SrHF (P4$_{2}$/mmc); DD-RSH-CAM with spin-orbit coupling; calculated band gap 6.75 eV
calcium tin arsenide CaSnAs$_{2}$ (I4/mcm); HSE06 hybrid DFT; calculated band gap 0.27 eV
malayaite (SnCaSiO$_{5}$); DD-r2SCANH with spin-orbit coupling; calculated band gap 7.10 eV
LiTlO2 (R-3m); DD-r2SCANH with spin-orbit coupling; calculated band gap 2.73 eV
Ca3(PO4)2 (R-3m); DD-r2SCANH; calculated band gap 9.46 eV
SrMgS2 (R-3m); GW (G0W0@r2SCAN); calculated band gap 4.44 eV
potassium tin chloride KSn$_{2}$Cl$_{5}$ (I4/mcm); HSE06 hybrid DFT; calculated band gap 3.74 eV
lanthanum lutetium scandium oxide La$_{2}$LuScO$_{6}$ (C2/m); r2SCAN meta-GGA; calculated band gap 4.37 eV
Tl$_{8}$Si$_{3}$Te$_{3}$Se$_{7}$ (P1); HSE06+D3; calculated band gap 1.35 eV
cesium bismuth fluoride CsBi$_{2}$F$_{7}$ (C2/c); r2SCAN meta-GGA; calculated band gap 5.55 eV
orthorhombic PbCsCl$_{3}$ (Pnma); HSE06 hybrid DFT; calculated band gap 3.13 eV
thallium scandium sulfide TlScS$_{2}$ (P3m1); r2SCAN+rVV10; calculated band gap 0.99 eV [experimental value: TlScS2 (P63/mmc): band gap 1.51 eV (optical)]
tantalum platinum silicide TaPtSi (Pnma); r2SCAN meta-GGA; calculated band gap 0.00 eV
calcium gold sulfide CaAu$_{2}$S$_{2}$ (I4$_{1}$/amd); HSE06 hybrid DFT; calculated band gap 2.08 eV
neptunium phosphide NpP (Fm$\bar{3}$m); r2SCAN meta-GGA; calculated band gap 0.00 eV
cesium magnesium fluoride Cs$_{2}$MgF$_{4}$ (I4/mmm); HSE06 hybrid DFT; calculated band gap 8.44 eV
titanium tin nitride Ti$_{3}$SnN$_{2}$ (P6$_{3}$/mmc); r2SCAN meta-GGA; calculated band gap 0.00 eV
CsCdScTe3 (Cmcm); r2SCAN+rVV10; calculated band gap 1.30 eV
potassium copper sulfide KCu$_{4}$S$_{3}$ (P4/mmm); r2SCAN meta-GGA; calculated band gap 0.00 eV [experimental value: band gap 0 eV (metallic, no gap)]
YKSiS$_{4}$ (P2$_{1}$); r2SCAN meta-GGA; calculated band gap 3.23 eV
barium bismuth scandium oxide Ba$_{2}$BiScO$_{6}$ (Fm$\bar{3}$m); r2SCAN+rVV10; calculated band gap 2.46 eV
LiRhSe2 (R-3m); r2SCAN meta-GGA; calculated band gap 0.89 eV
nickel selenide NiSe (R3m); r2SCAN meta-GGA; calculated band gap 0.00 eV
defect chalcopyrite Al$_{2}$CdS$_{4}$ (I$\bar{4}$); HSE06 hybrid DFT; calculated band gap 3.94 eV [experimental value: band gap 4.2 eV (tetragonal, approximate)]
rock-salt LiCl (Fm$\bar{3}$m); DD-RSH-CAM; calculated band gap 9.71 eV [experimental value: band gap 9.4 eV (NaCl structure)]
CaGeCl$_{4}$ (C2/m); HSE06 hybrid DFT; calculated band gap 3.90 eV
LiSrCuSe2 (Pnma); HSE06 hybrid DFT; calculated band gap 2.36 eV
lithium lead bromide LiPbBr$_{3}$ (Cmcm); HSE06 with spin-orbit coupling; calculated band gap 3.45 eV
calcium beryllium zinc arsenide Ca$_{3}$Be$_{4}$Zn$_{2}$As$_{6}$ (C2/c); HSE06 hybrid DFT; calculated band gap 1.24 eV
TaV intermetallic (Cmmm); r2SCAN+rVV10; calculated band gap 0.00 eV
Ta$_{6}$Bi intermetallic (P4/nmm); r2SCAN+rVV10; calculated band gap 0.00 eV
KH$_{4}$F$_{5}$ (I4$_{1}$/a); HSE06 hybrid DFT; calculated band gap 10.03 eV